r2SCAN gives the (30-1) surface of FeCr2S4 in C2/m an E_surf of 0.65 J m⁻².
HSE06 gives orthorhombic KSn2I4Cl in Cmcm a computed band gap of 1.92 eV.
r2SCAN+rVV10 gives orthorhombic SbO(AsO4) in P2_12_12_1 a rigidity modulus of 46 GPa and a Young's modulus of 112 GPa.
r2SCAN predicts that a (10-11) slab of trigonal Pd5B2 in P-3m1 has an E_surf of 1.45 J m⁻².
r2SCAN predicts that orthorhombic Na2MoO4 in Fddd has an average volume per atom of 14.9 Å^3/atom. When Na2MoO4 (Fd-3m) is measured, the volume is 13.50 Å³/atom (298 K, diffraction).
r2SCAN predicts that hexagonal KTi3N4 in P6_3/mmc has an average volume per atom of 11.1 Å^3/atom.
HSE06 predicts that trigonal YMoS3 in P-31m has a computed minimum direct band gap of 2.16 eV and a computed Eg^SOC of 2.15 eV.
r2SCAN gives tetragonal Ta2Ru4SnGe in I4_1/amd a magnetic moment of 0.00 μ_B/atom.
r2SCAN+rVV10 predicts that a (001) slab of tetragonal MnV4O8(AsO4)3 in P-4 has a semilocal IP of 7.95 eV and a CBM depth below vacuum (semi-local functional) of 6.78 eV.
r2SCAN predicts that NaSc5Ir4Ag2 in P4/mmm has a ρ_calc of 9.51 g/cm³, an E_compound − E_competing phases of 27 meV/atom, a cohesive energy (E_coh) of 5.41 eV atom⁻¹ and a density of states at the Fermi energy of 0.27 per eV per atom.
r2SCAN+U gives monoclinic Co8OsO4(SO4)7 in Pm an E_compound − E_competing phases of 27 meV/atom.
r2SCAN+rVV10 gives hexagonal Nb4SiSe8 in P6_3mc an average volume per atom of 20.9 Å^3/atom.
r2SCAN gives tetragonal AlO(OH) in I4/m a computed band gap of 3.01 eV.
r2SCAN gives La2AcBC2N in Cmcm an average volume per atom of 18.5 Å^3/atom.
HSE06+D3 gives (NO2)PF6 in Cmmm a computed minimum direct band gap of 5.60 eV, a ρ_calc of 2.55 g/cm³ and an E_compound − E_competing phases of 7 meV/atom.
r2SCAN predicts that trigonal Hf4Ta3Sn2C6 in P-3m1 has a computed band gap of 0.00 eV.
r2SCAN predicts that trigonal Sr2(SO4)2·H2O in P3_1 has an average volume per atom of 12.9 Å^3/atom.
PBEsol predicts that tetragonal Ba4Zn2O in P4/nmm has a bulk modulus B0 of 24 GPa.
r2SCAN, without spin-orbit coupling, over all directions predicts that orthorhombic NdAlO3 in Imma has an effective mass of electrons of 0.56 m_e.
HSE06+D3 predicts that tetragonal ordered MgSe0.2S0.8 in I4/mmm has an E_form of -1.66 eV atom⁻¹.
HSE06 gives LuAcS3 in Pnma a computed minimum direct band gap of 1.50 eV and a computed Eg^SOC of 1.48 eV.
r2SCAN predicts that tetragonal Ca4AuSb2 in I-42d has a ρ_calc of 4.84 g/cm³, an E_compound − E_competing phases of 81 meV/atom, a cohesive energy (E_coh) of 3.44 eV atom⁻¹ and a density of states at the Fermi energy of 0.49 per eV per atom.
r2SCAN gives Eu4ZrN4 in R-3m a maximum local magnetic moment of 6.47 μB, a spontaneous magnetization of 0.00 T, a Fermi-level spin polarization magnitude of 0.00 % and an energetic preference for ferromagnetism over the lowest-lying alternative ordering of -11 meV per magnetic atom.
r2SCAN predicts that tetragonal Pb15MoO16 in I4mm (remark: the magnetic order is undecided) has a magnetic moment of 0.12 μ_B/atom.
r2SCAN+rVV10 gives orthorhombic Ca8SnN2 in Immm a ρ_calc of 2.53 g/cm³, an E_compound − E_competing phases of 52 meV/atom, a cohesive energy (E_coh) of 3.50 eV atom⁻¹ and a density of states at the Fermi energy of 0.30 per eV per atom.
r2SCAN gives tetragonal LaCuSb2 in P4/nmm an E_form of -0.69 eV atom⁻¹.
r2SCAN gives a (0001) slab of trigonal CaPbLaOF5 in P3m1 (remark: may be polar) an E_surf of 0.56 J m⁻².
r2SCAN+rVV10 predicts that cubic In32P31I in P-43m has a magnetic moment of 0.00 μ_B/atom.
r2SCAN predicts that monoclinic Sr3Ir5Te13 in C2/m has a ρ_calc of 7.79 g/cm³, an E_compound − E_competing phases of 96 meV/atom, a cohesive energy (E_coh) of 4.09 eV atom⁻¹ and a density of states at the Fermi energy of 0.55 per eV per atom.
r2SCAN gives a (201) slab of tetragonal CaIr2SiAs in P4/nmm an E_surf of 1.16 J m⁻².
r2SCAN gives a (001) slab of tetragonal BaSc2HfInCO in P4/nmm an E_surf of 0.23 J m⁻².
r2SCAN gives tetragonal Ba38O39 in I4/m a ρ_calc of 5.87 g/cm³, an E_compound − E_competing phases of 26 meV/atom, a cohesive energy (E_coh) of 5.15 eV atom⁻¹ and a density of states at the Fermi energy of 0.36 per eV per atom.